Computed values

Q: What does HSE06@PBE give for gallium tantalate (No. 36)?
A: The calculated energy gap is 3.89 eV.
In experiments on GaTaO4 (P2/c), the band gap is 4.61 eV (powder, diffuse reflectance).

Task: estimate the DFT (PBE) result for Ga2NSb (R3m) (remark: doubtful).
Answer: average Fermi velocity 5.344 10⁵ m/s

Q: What does PET-OMAD-S (machine-learned potential) give for C3GeSi3Sn (No. 160) (uniaxial [1-100] strain of +0.5%)?
A: The volume per atom is 14.0 Å3/atom.

Task: estimate the PET-OMAD-S (machine-learned potential) result for PtS8Sn3 (No. 166) (+1.6% biaxial strain in (0001), no Poisson relaxation) (remark: without LO-TO splitting).
Answer: maximum zone-center phonon frequency (no LO-TO splitting) 327 cm-1

Q: What does DFT (PBE) give for Sn4SSeTe2 (Pmm2)?
A: The crystallographic density Dx is 5.843 g/cm3, the average nearest-neighbor distance is 2.990 angstrom, the length of lattice vector a is 4.353 angstrom, the unit-cell parameter b is 6.232 angstrom, the cell parameter along the c axis is 8.812 angstrom and the ⟨dNN⟩ (Sn site, 6-fold coordination) is 3.109 angstrom.

Q: What does DFT (PBE) give for CSi3 (No. 156) (uniaxial [0001] strain of +1.2%)?
A: The volume per atom is 15.1 Å3/atom.

Q: What does DFT (PBEsol) give for hexagonal tungsten carbide (No. 187)?
A: The DOS within ~0.2 eV of EF is 0.146 states/eV per atom, the free-carrier plasma energy averaged over all directions is 3.283 eV, the Drude ħω_p (ab-plane component) is 3.313 eV, the intraband plasma frequency ωp (E ∥ c) is 3.222 eV, the direction-averaged ρλ is 25.14 10⁻¹⁶ Ω m² and the ρλ figure of merit for basal-plane transport is 23.87 10⁻¹⁶ Ω m².

Q: What does DFT (PBEsol) give for Fe3P (I-4)?
A: The DOS within ~0.4 eV of EF is 0.964 states/eV per atom, the spin polarization P close to the Fermi level is -21.14 % and the max. atomic spin moment ms is 2.050 Bohr magnetons.
When Fe3P (I-4) is measured, the ordered moment is 2.12 μB (for Fe, neutron diffraction).

Task: estimate the PET-MAD-S 1.6 (machine-learned potential) result for AgCl12LiSb2 (No. 166) (pressure: 5 GPa).
Answer: volume per atom 27.6 Å3/atom

Q: What does DFT (PBE) give for Ag2Al2Au3Cu2 (No. 156) (lattice parameters set to Au3Ag2Cu2In2 values)?
A: The DOS within ~0.2 eV of EF is 0.291 states/eV per atom.

Q: What does rev-vdW-DF2 give for zirconium disulfide (No. 29)?
A: The directionally averaged hole effective mass (harmonic mean) is 0.379 m_0.

Task: estimate the PET-OMat-S (machine-learned potential) result for Ti2CoCu (Pm).
Answer: Hill shear modulus 24.50 GPa, E_VRH 69.48 GPa, polycrystalline Poisson's ratio ν (Hill average) 0.418, polycrystalline longitudinal sound velocity 5.131 km/s, transverse sound velocity vt of the polycrystalline aggregate 1.928 km/s and elastic Debye temperature θD 271.9 K

Q: What does r2SCAN+D3(BJ) give for tin dioxide (No. 82)?
A: The effective mass of electrons is 0.52 m_0.
Measurements on SnO2 (P42/mnm) find an electron mass of 0.3 m_e (density-of-states).

Q: What does DFT (PBEsol) give for NiPd2Si6 (No. 139)?
A: The ΔEf is -0.34 eV/atom.

Q: What does DFT (PBEsol) give for Ti2W5 (No. 69) (uniaxial [100] strain of +2%)?
A: The DOS within ~0.2 eV of EF is 0.853 states/eV per atom, the strain energy is 5.707 meV per atom and the uniaxial tensile stress (negative in compression) is 5.892 GPa.

Q: What does SCAN give for cadmoselite (cadmium selenide) (uniaxial [0001] strain of +2%) (remark: doubtful: the differences between the cells may be largely numerical noise or rounding; without LO-TO splitting)?
A: The maximum zone-center phonon frequency (no LO-TO splitting) is 185 cm-1.

Q: What does GFN1-xTB (tight binding) give for CGe5 (No. 189) (-1% (0001) biaxial strain)?
A: The volume per atom is 19.4 Å3/atom.

Task: estimate the DFT (PBE) result for rhombohedral LaGaO3 (R-3c) (remark: without LO-TO splitting).
Answer: maximum zone-center phonon frequency (no LO-TO splitting) 672 cm-1

Task: estimate the DFT (PBEsol) result for Ba2CaWSe6 (I4/m).
Answer: ΔEf -1.21 eV/atom

Q: What does AM05 give for Ag3Ni (No. 221) (lattice parameters set to PtAg3 values)?
A: The net magnetic moment μ is 0.00 Bohr magnetons per atom.

Task: estimate the HSE06 hybrid DFT result for AlFeMnPt (No. 216).
Answer: max. atomic spin moment ms 3.737 Bohr magnetons

Q: What does RPBE give for a two-dimensional crystal of Bi2MnTe4 (+1% equibiaxial in-plane strain)?
A: The electron affinity χ is 4.07 eV.

Q: What does DFT (PBE) give for a two-dimensional crystal of molybdenum ditelluride (+4.8% uniaxial strain along the shortest lattice vector, other dimensions fixed) (remark: without LO-TO splitting)?
A: The maximum zone-center phonon frequency (no LO-TO splitting) is 273 cm-1.

Task: estimate the DFT (PBEsol) result for F4In2Zn (No. 139).
Answer: volume per atom 16.3 Å3/atom